First-principles data

Crystal  Space group  Method  Volume [Å³ per atom]  lab value
C4H20MnN4O18V6  P-1  r2SCAN+U+rVV10  9.6  volume 9.98 Å³/atom (293 K, diffraction)
Cs2OsCl5F  I4mm  r2SCAN+rVV10  28.3  -
Ba5AuP  P21/m  r2SCAN+rVV10  48.9  -
TiFeIrAl  F-43m  DFT-r2SCAN  13.1  -
C12H11ClN4O2  P-1  r2SCAN+rVV10  9.9  -
Sc3Zr3MnSb2  P-62m  DFT-r2SCAN  22.5  -
TiVFe  Amm2  DFT-r2SCAN  13.7  -
CeAc4N5  I4  DFT-r2SCAN  20.4  -
LiY4BiS8  R3m  r2SCAN+rVV10  25.9  -
Ta2MoSe2S4  P3m1  r2SCAN+rVV10  20.5  -
ThCoGeN  P4/nmm  DFT-r2SCAN  17.4  -
Rb3Y3PuSe8  R-3m  r2SCAN+rVV10  32.1  -
C14H16CoN6O4S2  P-1  r2SCAN+rVV10  10.3  volume 10.72 Å³/atom (100 K, diffraction)
Nd3Si2O8Cl  C2/c  DFT-r2SCAN  14.1  volume 13.94 Å³/atom (diffraction)
Ca3Mn(SO4)2(OH)6·3H2O  P63/mmc  r2SCAN+U  9.6  Ca3MnH12S2O17 (P-62c): volume 9.75 Å³/atom (293 K, diffraction)
ScAg2Sn  P4/mmm  DFT-r2SCAN  19.9  -
Ti2MnRh5  Pbam  DFT-r2SCAN  14.1  -
Ag5SbS6  C2/m  DFT-r2SCAN  19.4  -
CsCl3  R-3m  r2SCAN+rVV10  30.6  -
MoMnCo6  Pmm2  DFT-r2SCAN  11.6  -
Y2CoCu  P21/m  DFT-r2SCAN  21.2  -
Rb2UPuSe4  P2/m  r2SCAN+rVV10  31.9  -
Tb3GaO6  Cmc21  DFT-r2SCAN  13.4  volume 13.64 Å³/atom (diffraction)
Sr6PS4  Cmcm  r2SCAN+rVV10  29.0  -